Calculated properties

SnSeO in P31 / LDA / electron band mass: 0.27 m_0
tetragonal Mo3P2 in P4/mbm / SOGGA11 / formation enthalpy: -0.3 eV/atom
cubic Ba2CrNbO6 in Fm-3m, +1.6% [111] uniaxial strain / WC (remark: not the ground state) / average volume per atom: 13 A^3/atom
PbO in P4/nmm / rev-vdW-DF2 / average volume per atom: 19 A^3/atom; vs measured: volume 19.63 Å³/atom (78 K, diffraction)
orthorhombic La4Bi3Te in Pmmm / rVV10 / DOS near E_F (about ±0.4 eV): 0.391 states/eV per atom
triclinic ZrPtS4 in P-1 / LAK (remark: doubtful: it includes the strain energy of another functional's geometry) / E − E(P2/m ordering): -41.54 meV atom⁻¹
Zr4NiGa in P4/mcc, at 6 GPa / r2SCAN / reflectivity at 589 nm: 60.08 % / real refractive index (589 nm): 2.750 / optical constant k at λ = 589 nm: 3.674 / real refractive index (193 nm): 1.655 / optical constant k at λ = 193 nm: 2.191
LiLa2NbO6 in P21/c, -2.4% biaxial strain in the (001) plane / HSE06 / a-axis length: 5.465 Å / b: 5.652 Å / unit-cell edge length c: 9.770 Å / density ρ: 6.264 g/cm³ / avg. NN distance r_NN: 2.060 Å / minimum distance from La to its nearest neighbors: 2.349 Å; vs measured: LiLa2NbO6 (P21/c): a = 5.603, b = 5.763 Å (3.5 K, neutron powder diffraction, on the paper's own axes)
tetragonal MgGeAs2 in I-42d / evGW@r2SCAN / calculated lowest direct band-gap energy E_dir: 1.891 eV
Ti2Mo2C3 in R3m / PBEsol / formation enthalpy: -0.5 eV/atom
PbSe in Cmcm, on the lattice of PbS / vdW-DF-C09 / electron band mass: 0.16 m_0; vs measured: unstrained PbSe (Fm-3m): electron mass 0.07 m_e (300 K)
C16H2Br2F10N4 in P-1, at 4 GPa / vdW-DF2 / calculated lowest direct band-gap energy E_dir: 1.680 eV
monoclinic Y3Al3Ta2O14 in C2 / r2SCAN / electron band mass: 1.83 m_0
cubic RuSi in Fm-3m / PET-OMat-S (machine-learned potential) / formation enthalpy: 0.0 eV/atom; vs measured: RuSi (phase not stated): formation enthalpy -67 kJ/mol (298 K)
monoclinic RbAuI4O12 in C2 / MACE-MPA-0 (machine-learned potential) / average volume per atom: 18 A^3/atom; vs measured: volume 16.34 Å³/atom (293 K, diffraction)
cubic Cu6AlGaPtO8 in F-43m / r2SCAN / density ρ: 6.358 g/cm³ / avg. NN distance r_NN: 1.907 Å / a-axis length: 9.424 Å / mean Cu-site bond distance (CN = 5): 2.137 Å
ScAgSe2 in P3m1 / HSE06 / density ρ: 5.380 g/cm³ / avg. NN distance r_NN: 2.641 Å / a-axis length: 3.954 Å / unit-cell edge length c: 7.083 Å / avg. 1NN shell distance (Se site): 2.719 Å; vs measured: ScAgSe2 (orthorhombic, AgErSe2 type, P212121): density 5.33 g/cm³ (X-ray density)
Ag4Zn2SnSiO8 in P1, -2.4% biaxial strain in the (100) plane / evGW0@r2SCAN / calculated E_gap: 1.6 eV
monoclinic CuGeF4 in C2/c, pressurized to 6 GPa / PBEsol / max. atomic spin moment m_s: 0.612 Bohr magnetons
Mg4Sn3S7 in Imm2, at 1.5 GPa / TM / calculated lowest direct band-gap energy E_dir: 0.600 eV
H3CdSBr3 in P1 / rev-vdW-DF2 / density ρ: 3.511 g/cm³ / avg. NN distance r_NN: 1.935 Å / a-axis length: 4.525 Å / b: 6.180 Å / unit-cell edge length c: 6.570 Å / mean Br-site bond distance (CN = 2): 2.472 Å
tetragonal AuSnBi in I4mm / r2SCAN+rVV10 / average volume per atom: 25 A^3/atom
CuAs2O6 in P-1, -2.4% uniaxial strain along [010] / PBEsol+D3(BJ) / max. atomic spin moment m_s: 0.586 Bohr magnetons
tetragonal RuPtAl2 in P4/mmm / LDA / lowest ω_opt(Γ) (< 0 if imaginary): 134.4 cm-1 / reflectivity at 589 nm: 50.74 % / real refractive index (589 nm): 3.249 / optical constant k at λ = 589 nm: 2.886 / real refractive index (193 nm): 2.321 / optical constant k at λ = 193 nm: 1.714
Ge3Si3N8 in R3, -0.75% biaxial strain in the (0001) plane / PBEsol / a-axis length: 9.307 Å / unit-cell edge length c: 5.780 Å / density ρ: 4.759 g/cm³ / avg. NN distance r_NN: 1.759 Å / minimum distance from N to its nearest neighbors: 1.730 Å / maximum distance from N to its first-shell neighbors: 1.854 Å
orthorhombic Ni3Sb2 in Ibam / BEEF-vdW / DOS near E_F (about ±0.2 eV): 0.497 states/eV per atom
Na2SnCl4I2 in I4/mmm / r2SCAN (remark: doubtful) / harmonic mean of the directional hole effective masses: 1.441 m_0
tetragonal MnPtPd2 in P4/mmm / PET-OMat-S (machine-learned potential) / lowest ω_opt(Γ) (< 0 if imaginary): 123.3 cm-1
Cd2WVN4 in P-6m2 / r2SCAN+SOC / DOS near E_F (about ±0.2 eV): 0.262 states/eV per atom / max. atomic spin moment m_s: 0.939 Bohr magnetons / max. abs. orbital moment on a single atom: 0.009 Bohr magnetons
Ge2BiSbTe5 in P1 / PBEsol / average volume per atom: 31 A^3/atom
monoclinic Ru2Al3Ga in C2 / HSE06 / calculated E_gap: 0.6 eV
tetragonal Mn2AuSnS4 in I-42m / LDA (remark: doubtful: it includes the strain energy of another functional's geometry) / formation enthalpy: -0.3 eV/atom